Computed values

compound, space group, case, theory, remark, result, experiment
simple cubic Bi, Pm-3m, -, optB88-vdW, -, V/N 35.6 Å³/atom, Bi (R-3m): volume = 35.39 Å³/atom (diffraction)
Mn2SeSO8, Amm2, +1% biaxial strain in the (001) plane, r2SCAN, -, net spin moment 0.83 μB per atom, -
Hf2ZrS6, -, "2D sheet, +1% biaxial strain in its plane", HSE06@PBE, -, E_vac − E_VBM 6.95 eV, -
Cd3MgTe2Se2, Pm, -, r2SCAN, -, computed E_g^dir 1.000 eV, -
HfCrCN, R3m, on the lattice of HfWCN, vdW-DF-cx, -, DOS near E_F (about ±0.2 eV) 0.457 states/eV per atom; mean magnitude of the group velocity on the Fermi surface 2.946 10⁵ m/s; spin polarization around the Fermi energy 57.67 %; maximum local spin moment 2.538 Bohr magnetons, -
Ga4SbAs2P, P-42m, -, PBEsol, -, V/N 23.7 Å³/atom, -
Li2SrTaNbSe7, Cmmm, -, revPBE, doubtful: it includes the strain energy of another functional's geometry, enthalpy of formation -0.82 eV/atom, -
Li2MgSiGe2, R3m, -, PET-OMat-S (machine-learned potential), -, enthalpy of formation -0.15 eV/atom, -
Gd2BiO2, I4/mmm, -, PBEsol, -, V/N 20.2 Å³/atom, -
Ni3Sn2Bi2, C2/m, -, LAK, -, DOS near E_F (about ±0.2 eV) 0.419 states/eV per atom, -
CsCu3S2, P-3m1, -, PBE, -, static k value 7.0, -
Al2B2N3P, R3m, -, PBE+D3(BJ), -, enthalpy of formation -0.62 eV/atom, -
In4O4SSe, Pmmm, +1% biaxial strain in the (001) plane, PBEsol, -, d_max from In to its first coordination shell 2.233 angstrom; ε_zz (z normal to the (001) plane) -0.745 %, -
ScAlO3, R32, R3 order with 43% unlike pairs, HSEsol, -, computed band-gap energy 6.21 eV, -
NaLaZr2O6, Cm, -, PBE, doubtful, electron effective mass 0.73 m_0, -
CuCr4VS8, F-43m, +1.5% biaxial strain in the (001) plane, PBE, not the ground state, net spin moment 0.71 μB per atom, -